DFT results

manganotapiolite (manganese tantalate) / r²SCAN+U / calculated density: 8.00 g/cc / energy relative to competing phases: 10 meV per atom; vs experiment: MnTa2O6 (manganotantalite, Pbcn): density = 8.003 g/cm³ (given as specific gravity)
CsYZnTe₃ (cesium yttrium zinc telluride) in Cmcm / r2SCAN meta-GGA / cell volume per atom: 37 Å³ per atom; vs experiment: volume = 35.46 Å³/atom (153 K, diffraction)
In-Sn compound In₂Sn in P-3m1, (20-21) facet / r²SCAN+rVV10 (remark: perhaps lowered by a distortion) / E_surf: 0.4 J m-2
Th3Sb4 in I-43d, temperature: 600, bands: hse06, carriers: electrons, doping: 19 / strained cells' levels (r²SCAN, without spin-orbit coupling) / deformation potential constant E1 for electrons: 3.1 eV
anatase TiO2 in I41/amd / r2SCAN meta-GGA (remark: without LO-TO splitting) / highest optical phonon frequency at Γ: 631 1/cm; vs experiment: highest zone-centre phonon = 639 cm⁻¹ (anatase, powder, Raman)
BiRh3S6 in P-31c, temperature: 900, bands: hse06, carriers: holes, doping: 19 / phonons at Γ and the response to a field (r²SCAN) / εs (AMSET input): 30.5 / effective polar-optical-phonon (POP) energy: 15 meV
CuBO2 in I-42d / r²SCAN+U / calculated density: 5.48 g/cc / energy relative to competing phases: 155 meV per atom
3R-copper scandium oxide, temperature: 600, bands: hse06, doping: 21 / Boltzmann transport at a constant relaxation time (r²SCAN's bands fitted to HSE06's, with spin-orbit coupling) / CRTA Seebeck coefficient α at an n-type doping level of 10²¹ cm⁻³ and 600 K: -118 uV/K / inertial (conductivity) effective mass at 10²¹ electrons/cm³ and 600 K: 0.83 m0 / n-type Fermi surface complexity factor Nv*K* (10²¹ cm⁻³, 600 K): 4.3 / (S²σ)_max for electron doping (CRTA, τ = 10 fs, T = 600 K): 47.1 μW/(cm K²) / peak thermoelectric power factor (PF) for electrons along the most favorable axis at 600 K with a constant relaxation time of 10 fs: 49.4 μW/(cm K²) / n-type PF_best/PF_worst at 600 K and the optimal doping for the best axis: 1.1
CsZn₂AlTe₄ (cesium zinc aluminum telluride) in P2/c / r2SCAN meta-GGA / ion-clamped dielectric constant (r²SCAN): 4.86
antimony arsenide in P6₃mc / HSE06 hybrid DFT / computed minimum direct energy gap: 2.21 eV / calculated density: 4.02 g/cc / energy relative to competing phases: 34 meV per atom; vs experiment: SbAs (allemontite, R-3m): density = 6 g/cm³
CsPdTe (cesium palladium telluride) in Pnma / DFT (PBEsol) / cell volume per atom: 38 Å³ per atom
Lu-Zr-Co compound LuZrCo₄ in F-43m, (311) facet, spin-restricted / DFT (PBEsol) / E_surf: 2.4 J m-2